First-principles data

rubidium potassium oxide RbK₃O₂ in No. 115, start: r²SCAN | G0W0 from r²SCAN | least direct gap by G0W0 from r2SCAN 3.45 eV | excess of the least direct gap over the band gap by G0W0 from r2SCAN 0.09 eV
cubic ZnIn₂S₄ in No. 227 | G0W0 from r²SCAN | least direct gap by G0W0 from r2SCAN 2.80 eV | excess of the least direct gap over the band gap by G0W0 from r2SCAN 0.14 eV [expt.: ZnIn2S4 (hexagonal, P63mc): band gap 2.4 eV (powder, UV-vis diffuse reflectance)]